PET-OMat-S (machine-learned potential) predicts that Li2WS3 [R-3c] has an isotropic shear modulus μ (Hill approximation) of 57.01 GPa, an isotropic Young's modulus in the Voigt–Reuss–Hill (VRH) scheme of 138.4 GPa, an elastic stiffness coefficient c11 of 146.9 GPa, an elastic stiffness coefficient c12 of 38.24 GPa, an elastic stiffness coefficient c13 of 50.47 GPa and an elastic stiffness coefficient c33 of 154.3 GPa.
DFT-r2SCAN predicts that Rb2CuAuC4 [P4/mmm] (3 + 3 superlattice) has a volume of 25.6 Å³ per atom.
WC predicts that ordered Ta0.5Nb0.5Al3 [P4/nmm] ((2,2) superlattice) has a density of states within about 0.4 eV of the Fermi energy of 0.169 states/eV per atom.
DFT-HSE06 gives Be4CoAl [F-43m] a volume of 8.6 Å³ per atom.
DFT-HSE06 gives hcp Au [P63/mmc] a volume of 17.6 Å³ per atom. Measurements on Au (P63/mmc) find a volume of 17.77 Å³/atom (diffraction).
DFT-HSE06 gives TaMn2B [Cmcm] a calculated E_gap of 0.00 eV.
SOGGA predicts that Nb2Cr3Co [R-3m] has a density of states within about 0.4 eV of the Fermi energy of 1.354 states/eV per atom.
DFT-PBEsol gives KEuO2 [R-3m] a calculated density of 5.605 g cm⁻³, an average nearest-neighbor distance ⟨dNN⟩ of 2.456 Å, an a of 3.523 Å, a c lattice constant of 18.45 Å and an average distance d_avg from K to the 6 nearest atoms of 2.789 Å. Experimentally, it has a density of 5.47 g/cm³ (α-NaFeO2 type, powder, directly measured, not X-ray density) and a = 3.53, c = 18.58 Å (α-NaFeO2 type, X-ray powder diffraction).
PET-MAD-S 1.6 (machine-learned potential) gives InGa2As2Sb [Imm2] a formation energy from the elements of -0.32 eV atom⁻¹.
DFT-r2SCAN predicts that MgCdTe2 [P4/mmm] (1 + 1 superlattice) has a calculated density of 5.946 g cm⁻³, an average nearest-neighbor distance ⟨dNN⟩ of 3.013 Å, an a of 4.261 Å, a c lattice constant of 6.030 Å, an average distance d_avg from Cd to the 6 nearest atoms of 3.013 Å and an average distance d_avg from Mg to the 6 nearest atoms of 3.013 Å.
DFT-r2SCAN predicts that AgCu6In [P-6m2] (remark: doubtful: the k-mesh, or the interpolation on it, may be too coarse) has a density of states within about 0.4 eV of the Fermi energy of 0.242 states/eV per atom.
DFT-HSE06 predicts that ordered HfTa0.5Nb0.5Si [Pma2] ((1,1) superlattice) (remark: doubtful: it includes the strain energy of another functional's geometry) has a formation energy from the elements of -0.74 eV atom⁻¹.
PET-OMat-S (machine-learned potential) gives CaRhSi [P4/nmm] an elastic stiffness coefficient c44 of 39.88 GPa, a νH of 0.218, an isotropic aggregate VP of 5.003 km s⁻¹, a vt (polycrystal) of 3.006 km s⁻¹ and a Debye characteristic temperature from elastic data of 364.3 K.
r2SCAN+SOC gives ordered Hf2In0.5Ga0.5C [P-3m1] ((3,3) superlattice) (remark: doubtful: it includes the strain energy of another functional's geometry) a formation energy from the elements of -0.84 eV atom⁻¹.
DFT-r2SCAN predicts that BaSrGaNbO6 [F-43m] ((1,1) superlattice) has a formation energy from the elements of -3.00 eV atom⁻¹.
DFT-PBEsol predicts that chalcopyrite ZnGeAs2 [I-42d] has a volume of 22.4 Å³ per atom. In the lab, it shows a volume of 22.40 Å³/atom (diffraction).